First-principles data

1. AgAl3NiRh in Amm2, no. 38: SCAN (remark: doubtful: it includes the strain energy of another functional's geometry) formation energy -0.70 eV per atom
2. Nb3TaTi in Fmm2, no. 42: MACE-MPA-0 (machine-learned potential) bulk modulus 148 GPa
3. SrLaO4 in C2/m, C2/m order with 54% unlike pairs: HSE06 density of states within about 0.4 eV of the Fermi level 0.636 states/eV per atom
4. Ga3Ir7 in C2/m, no. 12: MACE-MPA-0 (machine-learned potential) (remark: without LO-TO splitting) highest zone-center phonon 264 cm⁻¹
5. CrIr3 in Pm-3m, +0.75% uniaxial strain along [111]: r2SCAN density of states within about 0.2 eV of the Fermi level 0.670 states/eV per atom, mean Fermi velocity 6.058 10⁵ m/s, spin polarisation near the Fermi level 40.85 %, largest spin moment on one atom 2.409 μB, energy relative to the unstrained cell 1.509 meV/atom, uniaxial stress, positive in tension 4.597 GPa
6. Ag2AlCl6Na in R3, no. 146, +2.4% isotropic strain within the (10-10) plane: AM05 electron effective mass 0.35 electron masses
7. orthorhombic MnCoSi in Pnma, +3% biaxial strain in the (001) plane, other dimensions held: PBEsol mean distance to the nearest neighbour 2.350 Å, shortest distance from Si to its first shell of neighbours 2.265 Å, longest distance from Si to its first shell of neighbours 2.572 Å
8. Mo5NbTi2 in P4/mmm, no. 123: r2SCAN theoretical band gap 0.00 eV
9. N in C2/m, no. 12, under 1 GPa: HSE06+D3 theoretical band gap 9.25 eV; vs experiment: N2 (Pa-3): optical gap = 8.5 eV (film, 6 K, VUV absorption)
10. GeO8Si2Zr in P3, no. 143: PBEsol electron effective mass 0.70 electron masses
11. InRu4Zr5 in P4/mmm, no. 123, uniaxial [100] strain of +2.4%, laterally clamped: mBEEF energy relative to the unstrained cell 9.333 meV/atom, uniaxial stress, positive in tension 7.090 GPa
12. NiAs-type BaO in P63/mmc, -1.6% biaxial strain in the (11-20) plane: TASK onset of strong absorption (10 per μm) 5.250 eV, reflectance at 589 nm 10.22 %, refractive index at 589 nm 1.940, extinction coefficient at 589 nm 0.000, refractive index at 193 nm 2.323, extinction coefficient at 193 nm 0.597; vs experiment: unstrained BaO (rock-salt, Fm-3m): refractive index = 1.98 (at 589 nm)
13. RuGa2 in Fddd, +1% biaxial strain in the (001) plane: QSGW theoretical smallest direct gap 1.515 eV
14. HfK2O6Ta in P4/mmm, no. 123, P4/mmm ordered phase, 33% dissimilar pairs: PET-OMAD-S (machine-learned potential) volume 13.3 Å³ per atom
15. CdClI in P21/m, no. 11, +3.6% uniaxial deformation along [001]: r²SCAN+D3(BJ) volume 31.9 Å³ per atom
16. C3IN in P21/m, no. 11, using the C3BrN cell parameters: r2SCAN (remark: doubtful) hole mass (harmonic mean over directions) 1.688 m_e
17. MnRhCoSi in F-43m, -3% biaxial strain in the (001) plane: HSE12 magnetic moment 1.27 μB per atom
18. HgSeSi in P3m1, no. 156: OFR2 formation energy 0.04 eV per atom
19. AsAuZn in P63mc, no. 186: PBEsol elastic constant C33 69.42 GPa, elastic constant C44 15.49 GPa, Poisson's ratio (Hill average) 0.416, longitudinal speed of sound in a polycrystal 3.205 km/s, transverse speed of sound in a polycrystal 1.216 km/s, elastic Debye temperature 151.1 K
20. Sc2InGa2N5 in I4mm: PET-OMAD-S (machine-learned potential) lowest optical phonon at the zone centre (negative if imaginary) -156.7 cm⁻¹
21. CH7Ga3O in P-1, no. 2, -2.4% isotropic strain within the (010) plane: rVV10 theoretical smallest direct gap 2.662 eV
22. LiO4Re in I41cd, no. 110: PBEsol static dielectric constant 4.9
23. AgIn5 in Cmmm, no. 65: PBEsol volume 23.6 Å³ per atom
24. Co8NbW3 in P-4m2, no. 115: PBEsol density of states within about 0.4 eV of the Fermi level 1.554 states/eV per atom, spin polarisation near the Fermi level -5.65 %, largest spin moment on one atom 0.221 μB
25. cubic inverse perovskite Ca3GeO, +3% isotropic strain within the (001) plane: mTASK onset of strong absorption (10 per μm) 1.765 eV, reflectance at 589 nm 27.72 %, refractive index at 589 nm 3.069, extinction coefficient at 589 nm 0.654, refractive index at 193 nm 0.939, extinction coefficient at 193 nm 1.594
26. PdNS2F6 in Cmmm: HSE06+D3(BJ) theoretical band gap 0.00 eV
27. CH4N2Se in P-421m, no. 113, (001) in-plane biaxial strain of +3%, no out-of-plane cell relaxation: DD-r²SCANH theoretical smallest direct gap 6.639 eV
28. PbTe in P63/mmc, no. 194, -2% uniaxial deformation along [0001]: TASK onset of strong absorption (10 per μm) 2.297 eV, reflectance at 589 nm 42.47 %, refractive index at 589 nm 4.737, extinction coefficient at 589 nm 0.143, refractive index at 193 nm 0.759, extinction coefficient at 193 nm 2.191; vs experiment: unstrained PbTe (Fm-3m): refractive index = 5.5 (infrared, over 3.5-40 um)
29. GeNbV2 in Ama2, no. 40: PET-MAD-S 1.6 (machine-learned potential) (remark: without LO-TO splitting) highest zone-center phonon 295 cm⁻¹
30. LaNa2ScTe4 in P2/m, no. 10: mBEEF hole mass (harmonic mean over directions) 0.458 m_e
31. BrCsO6Pd in P312, no. 149: HSE06 volume 16.3 Å³ per atom
32. ordered BaMnRhAs1.5P0.5 in C2, no. 5, under 4.5 GPa: PBEsol volume 18.9 Å³ per atom